DFT results

r2SCAN+rVV10 run on rhombohedral Zn3WO6 (R3) finished: volume = 11 Å³ per atom
r2SCAN meta-GGA run on Hf36B (P-3m1), no spin finished: volume = 22 Å³ per atom
r2SCAN meta-GGA run on TaNbB (Cmcm) finished: volume = 14 Å³ per atom
r2SCAN meta-GGA run on cubic Ca3Al2Si3O12 (Ia-3d) finished: volume = 10 Å³ per atom; vs expt.: volume 10.38 Å³/atom (205 K, diffraction)